Calculated properties

| Compound | Space group | System | Theory | Result | measured |
|---|---|---|---|---|---|
| B4N3As | P3m1 | (0001)-plane biaxial strain: +2.4% | DFT-r2SCAN | volume 7.9 Å³/atom | - |
| Gd3RhZn2 | P4/mmm | - | PET-OMat-S (machine-learned potential) | bulk modulus 61 GPa | - |
| SrZnO2 (strontium zincate) | R-3m | - | DD-RSH-CAM+SOC | computed smallest direct gap 6.149 eV | SrZnO2 (Pnma): band gap 3.95 eV (nanostructure, optical absorption edge) |
| Cd4S2SeTe | I-42m | - | r2SCAN+rVV10 | hole mass (harmonic mean over directions) 0.269 m_e | - |